DFT results

| Formula | Space group | Case | expt. | Functional | Remark | Result |
|---|---|---|---|---|---|---|
| LaRhAs | No. 109 | - | a = 4.187, c = 14.95 Å (diffraction) | r²SCAN | - | lattice constant a 4.200 Å; lattice constant c 14.98 Å; density 7.962 g/cm³; mean distance to the nearest neighbour 2.705 Å; shortest distance from La to its first shell of neighbours 3.203 Å; longest distance from La to its first shell of neighbours 3.300 Å |
| rock-salt InN | No. 225 | - | InN (P63mc): volume = 15.39 Å³/atom (diffraction) | GGA-PBE | - | volume 13.1 Å³/atom |
| TiVMnFe | No. 99 | under an applied pressure of 2.5 GPa | - | LAK | doubtful: the average over energy may be far from the value at the Fermi level itself, and can even change the other way | density of states within about 0.2 eV of the Fermi level 0.200 states/eV per atom |
| beta-Cu2P2O7 | C2/m | at 12 GPa | Cu2P2O7 (C2/m) at ambient pressure: volume = 10.91 Å³/atom (diffraction) | GGA-PBE | doubtful | volume 10.3 Å³/atom |
| MnCoOS | Cm | -2% uniaxial strain along [010] | - | PBE+D2 | - | magnetic moment 0.00 μB/atom |
| SrGe<sub>6</sub>N<sub>8</sub> | No. 44 | - | - | GGA-PBEsol | - | electron effective mass 0.89 m_e |
| SrLiSn | P63/mmc | +1.5% biaxial strain in the (0001) plane | - | MACE-MPA-0 (machine-learned potential) | - | volume 29.7 Å³/atom |
| In<sub>4</sub>S<sub>5</sub>Se | No. 5 | - | - | GGA-PBE | - | shortest distance from Se to its first shell of neighbours 2.708 Å; longest distance from Se to its first shell of neighbours 2.797 Å |
| WMoS<sub>4</sub> | No. 164 | +0.5% biaxial strain parallel to (0001) | - | MACE-MPA-0+D3(BJ) (machine-learned potential) | - | volume 18.0 Å³/atom |
| Zn<sub>4</sub>Ga<sub>7</sub>Al | No. 38 | same cell size and shape as Au<sub>4</sub>Ga<sub>7</sub>Al | - | rSCAN | - | density of states within about 0.4 eV of the Fermi level 0.320 states/eV per atom |
| NbTiO<sub>4</sub> | No. 14 | - | - | SCAN | - | density of states within about 0.4 eV of the Fermi level 0.387 states/eV per atom; spin polarisation near the Fermi level 64.87 %; largest spin moment on one atom 0.471 μB |
| ScAlO<sub>3</sub> | No. 161 | +1.5% biaxial strain parallel to (0001) | unstrained ScAlO3 (Pnma): volume = 9.30 Å³/atom (293 K, diffraction) | GGA-PBEsol | - | volume 9.9 Å³/atom |
| TiSiC<sub>2</sub> | No. 186 | +1% biaxial strain parallel to (0001) | - | GGA-PBE | - | strain normal to the (0001) plane -0.928 % |
| Sr2MnSnO6 | I4/m | - | - | SevenNet-0 (machine-learned potential) | without LO-TO splitting | highest zone-center phonon 637 cm-1 |
| NaBiS<sub>2</sub> | No. 166 | - | NaBiS2 (alloy, Fm-3m): band gap = 1.4 eV (nanostructure, optical absorption) | PW91 | - | calculated smallest direct gap 1.635 eV |
| Al2NP | R3m | -1% biaxial strain in the (0001) plane | - | PBE+D3(BJ) | - | energy relative to the unstrained cell 1.959 meV/atom; mean in-plane stress, positive in tension -1.783 GPa |